{"compound": "SrMg2Zr3N6", "space_group": "No. 12", "method": "hybrid DFT (HSE06)", "theoretical band-gap energy [eV]": 1.8}
{"compound": "La3O4At", "space_group": "No. 123", "method": "r²SCAN+D3(BJ)-ATM", "theoretical band-gap energy [eV]": 3.3}
{"compound": "RuSi", "space_group": "C2/m", "method": "PBEsol+DMFT", "theoretical band-gap energy [eV]": 0.0, "measured": "RuSi (P213): band gap = 0.31 eV (activated resistivity)"}
{"compound": "Pd5PtGe3", "space_group": "No. 38", "method": "hybrid DFT (HSE06)", "theoretical band-gap energy [eV]": 0.0}